With DFT (PBE), we obtain for cubic ordered Sr₀.₂₅Ca₀.₇₅S [Pm3̄m] an atomic volume of 24.6 Å3/atom. With DFT (PBE), we obtain for γ-CuTi (at a pressure of 1.5 GPa) a DOS near E_F (about ±0.2 eV) of 0.591 states/eV per atom and an average band velocity magnitude at E_F of 3.845 10⁵ m/s. Calculations on L12 Ni3Sn [Pm-3m] with DFT (LDA) yield an atomic volume of 12.0 Å3/atom. Experiment gives it a volume of 13.03 Å³/atom (diffraction). Calculations on rhombohedral MgGeN₂ [R3m] ((0001) plane strained biaxially by -0.75%) with DFT (PBEsol) yield an atomic volume of 11.8 Å3/atom.